r²SCAN run on fluorite-type NbH2 (space group Fm-3m) finished: volume = 8 Å³/atom; vs lab value: volume = 7.92 Å³/atom (diffraction)
r²SCAN run on ZrTa3C4 (space group I4/mmm), (100) surface finished: work function = 3.3 eV
RPBE run on LaPdBi (space group F-43m), (100) surface finished: adsorption energy of H by RPBE = 0.48 eV
r²SCAN run on LaRhGe (space group #129), (001)-oriented surface finished: surface energy = 0.4 J/m2